Crystal, Symmetry, Case, Method, Remark, Result, experiment
ordered Sn₀.₅Ge₀.₅O, #8, -, DFT-LDA, -, effective mass of electrons 0.34 m_0, -
ordered ZrGa₁.₅Al₁.₅, #119, +1.6% isotropic strain within the (001) plane, r²SCAN, -, theoretical bandgap energy 0.00 eV, -
boron monoarsenide, #42, -, DFT-LDA, -, V/N 18.1 Å^3/atom, BAs (F-43m): volume = 13.63 Å³/atom (diffraction)
Sb₆Se₂Te₇, #12, -, rSCAN, -, direction-averaged hole mass mh (harmonic mean) 0.112 m_0, -
WMoO6, P4212, -, r²SCAN, -, V/N 13.6 Å^3/atom, -
TiSnS₄ (titanium tin sulfide), #164, "(0001) in-plane biaxial strain of +2.4%, no out-of-plane cell relaxation", DFT-LDA, doubtful: the gap is so narrow that the bands may be crossed or inverted, theoretical lowest direct bandgap 0.197 eV, -
cubic tripotassium bismuthide, #225, +2% [110] uniaxial strain, r²SCAN, -, theoretical lowest direct bandgap 0.677 eV, -
LaLuAl₂O₆ (lanthanum lutetium aluminum oxide), #125, -, GGA-PBEsol, -, effective mass of electrons 0.64 m_0, -
GaAl₂PAs₂, #156, +0.75% [0001] uniaxial strain, PBEsol+D3, -, direction-averaged hole mass mh (harmonic mean) 0.193 m_0; strain energy 0.513 meV per atom; uniaxial stress (tension positive) 1.019 GPa, -
aluminium trifluoride, #221, -, GGA-PBE, -, isotropic Poisson ratio (VRH) 0.244; aggregate compressional wave velocity VP 8.800 km s⁻¹; polycrystalline shear wave velocity 5.120 km s⁻¹; Debye temperature from elastic wave velocities 735.8 K, -
Ga5As4Sb, R3m, -2% biaxial strain in the (10-10) plane, vdW-DF-C09, -, V/N 23.9 Å^3/atom, -
ordered Ta₀.₄Nb₀.₆N, #12, -, r²SCAN+SOC, -, density of states within about 0.2 eV of the Fermi energy 0.338 states/eV per atom, -
cobalt monoselenide, #194, -, vdW-DF-C09, -, lowest zone-center optical phonon frequency (negative if imaginary) 100.0 cm-1, -
ordered Hf₀.₂₅Zr₀.₇₅O₂, #115, "(001) in-plane biaxial strain of +3%, no out-of-plane cell relaxation", GGA-PBEsol, doubtful, direction-averaged hole mass mh (harmonic mean) 1.341 m_0, -
In₆PSb₅, #115, -, GGA-PBE, -, V/N 34.7 Å^3/atom, -
ordered Zn₀.₅Hg₀.₅S₀.₅Te₀.₅, #160, -, DFT-LDA, without LO-TO splitting, ω_max(Γ) 312 cm-1, -
WSSe, #164, +1.2% isotropic strain within the (0001) plane, PBE+D3(BJ), -, V/N 19.0 Å^3/atom, -
yttrium nickel borocarbide, #139, +1% isotropic strain within the (001) plane, GGA-PBE, -, V/N 11.0 Å^3/atom, -
Pb2ZrSnO6, P4/mmm, -, WC, -, effective mass of electrons 0.31 m_0, -
Zn4HfSnO8, P2/m, -, GGA-PBE, -, crystal density 6.738 g/cm³; mean nearest-neighbour distance 1.983 Å; unit cell dimension a 5.272 Å; b-axis lattice constant 3.291 Å; c lattice constant 9.752 Å; β (conventional cell) 90.25 degrees, -
bromine(III) fluoride, #36, +2% [001] uniaxial strain, r²SCAN+D3(BJ), doubtful, effective mass of electrons 1.58 m_0, -
2H-copper indium oxide, -, -, r²SCAN+D3(BJ), -, lowest zone-center optical phonon frequency (negative if imaginary) 35.95 cm-1, -
Sr2RuSnO6, C2/m, +2% uniaxial strain along [001], GGA-PBE, -, distance from tin to the furthest atom in its first coordination sphere 2.110 Å; mean strain normal to the load axis -0.635 %, -
MgAg₄Sn intermetallic, #216, -, GGA-PBE, doubtful, density of states within about 0.2 eV of the Fermi energy 0.182 states/eV per atom, -